crystal & space group & theory & mean atomic volume [Å3/atom] & experiment \\
\hline
CoGaO6Te & #102 & r2SCAN+U & 10 & - \\
InY2 & #194 & r2SCAN meta-GGA & 28 & volume = 28.26 Å³/atom (diffraction) \\
F2ORu & #71 & r2SCAN+rVV10 & 12 & - \\
Ca3Li4N6Si2 & #12 & r2SCAN meta-GGA & 11 & - \\
CrF6Zn & #148 & r2SCAN+U & 12 & - \\
BaTaO2N & P4/mmm & r2SCAN meta-GGA & 14 & - \\
beta-CuPd & - & r2SCAN meta-GGA & 13 & volume = 13.34 Å³/atom (diffraction) \\
Bi2O4Zn & #12 & r2SCAN+rVV10 & 15 & - \\
Ca5CuO6 & #12 & r2SCAN meta-GGA & 13 & - \\
NaNd2O6Ru & #14 & r2SCAN meta-GGA & 13 & volume = 12.79 Å³/atom (diffraction) \\
BeCl4Cs2 & #62 & r2SCAN+rVV10 & 30 & - \\
H6RuSr2 & #225 & r2SCAN meta-GGA & 12 & volume = 12.19 Å³/atom (diffraction) \\
Cu3VTe3S & R3m & r2SCAN meta-GGA & 24 & - \\
pyrochlore O7Ti2Tm2 & - & r2SCAN meta-GGA & 11 & - \\
Lu6O12W & #148 & r2SCAN meta-GGA & 13 & - \\
Ge2O3 & #148 & r2SCAN+rVV10 & 13 & - \\
KPt2Se3 & #166 & r2SCAN+rVV10 & 25 & - \\
σ-Ni2O7P2 & - & r2SCAN+U & 10 & volume = 10.42 Å³/atom (diffraction) \\
BaB2Se6 & Cmce & r2SCAN meta-GGA & 26 & volume = 24.85 Å³/atom (diffraction) \\
MoN3Y & #11 & r2SCAN meta-GGA & 15 & - \\
CuF6Nb & #225 & r2SCAN meta-GGA & 17 & - \\
Sc2V4O9 & P2/c & r2SCAN+U & 11 & - \\
BaCO3 & #160 & r2SCAN meta-GGA & 15 & BaCO3 (Pnma): volume = 15.19 Å³/atom (diffraction) \\
BaO6Si2Sn & #63 & r2SCAN meta-GGA & 15 & - \\